## Na<sub>2</sub>BeSb (R-3m)
DFT (r2SCAN) results
V/N: 32.7 Å³/atom

## Na<sub>2</sub>CaRhSi (P4/nmm)
DFT (r2SCAN) results
V/N: 27.2 Å³/atom

## CoBe<sub>2</sub> (I4/mmm)
DFT (r2SCAN) results
V/N: 8.3 Å³/atom

## Cs2AlBS4 (Fddd)
r2SCAN+rVV10 results
V/N: 28.2 Å³/atom

## Re<sub>3</sub>BeAlSi<sub>4</sub> (Cm)
hybrid DFT (HSE06) results
V/N: 12.6 Å³/atom

## CdSbAsO<sub>6</sub> (P312)
hybrid DFT (HSE06) results
V/N: 12.0 Å³/atom

## half-Heusler TiRuSb
r2SCAN+rVV10 results
V/N: 19.0 Å³/atom

## KBa4Zn2Al3Bi (P-6m2)
BEEF-vdW results
V/N: 32.5 Å³/atom

## CaGaSiN3 (Cc)
hybrid DFT (HSE06) results
V/N: 12.0 Å³/atom

## Rb<sub>4</sub>InP<sub>2</sub>I (R-3m)
r2SCAN+rVV10 results
V/N: 40.9 Å³/atom

## ThPN<sub>3</sub> (Pm-3m)
hybrid DFT (HSE06) results
V/N: 9.8 Å³/atom

## Li<sub>2</sub>YInO<sub>4</sub> (I-4m2)
DFT (r2SCAN) results
V/N: 11.7 Å³/atom

## BaMgGa (P-62m)
DFT (r2SCAN) results
V/N: 30.4 Å³/atom

## ordered In<sub>0.5</sub>Ga<sub>0.5</sub>SiS (P2<sub>1</sub>/m)
hybrid DFT (HSE06) results
V/N: 24.4 Å³/atom

## SnBrF (Cmce)
r2SCAN+rVV10 results
V/N: 23.1 Å³/atom

## NaAlSiO<sub>4</sub> (P2<sub>1</sub>/c)
r2SCAN+rVV10 results
V/N: 13.7 Å³/atom
expt.: NaAlSiO4 (P32): volume 13.44 Å³/atom (300 K, diffraction)

## Tl<sub>4</sub>GeS<sub>4</sub> (Cc)
r2SCAN+rVV10 results
V/N: 27.3 Å³/atom
expt.: volume 27.51 Å³/atom (diffraction)

## BiSbSe<sub>2</sub>S (P3m1)
r2SCAN+D4 results
V/N: 27.8 Å³/atom

## TlF-I
r2SCAN+rVV10 results
V/N: 21.4 Å³/atom
expt.: volume 21.91 Å³/atom (diffraction)

## Sr3Ga2Ge4O14 (P321)
DFT (r2SCAN) results
V/N: 13.0 Å³/atom

## NbIrSn (F-43m)
DFT (LDA) results
V/N: 19.2 Å³/atom

## LuHfRh<sub>2</sub> (Fm-3m)
DFT (r2SCAN) results
V/N: 17.9 Å³/atom

## Rb2TaO3(OH) (Cm)
DFT (r2SCAN) results
V/N: 15.0 Å³/atom

## CdGeSe4Sr (Ama2)
r2SCAN+rVV10 results
V/N: 27.6 Å³/atom

## Sc2SbCl2 (P-3m1)
r2SCAN+rVV10 results
V/N: 24.2 Å³/atom

## Ge3Sb2Te5I2 (P-3m1)
r2SCAN+D4 results
V/N: 31.8 Å³/atom

## PdPtZn<sub>6</sub> (P4/mmm)
DFT (r2SCAN) results
V/N: 13.9 Å³/atom

## Na<sub>2</sub>VO<sub>2</sub>(BO<sub>3</sub>) (Pm)
DFT (r2SCAN) results
V/N: 11.2 Å³/atom

## RbCdAs<sub>3</sub>O<sub>6</sub> (Pbcm)
DFT (r2SCAN) results
V/N: 19.5 Å³/atom

## LuTaC<sub>2</sub> (P4/mmm)
r2SCAN+rVV10 results
V/N: 12.2 Å³/atom

## BiHoPd2 (Fm-3m)
DFT (r2SCAN) results
V/N: 20.2 Å³/atom

## MnNiCuGe<sub>2</sub> (Pmma)
DFT (r2SCAN) results
V/N: 14.1 Å³/atom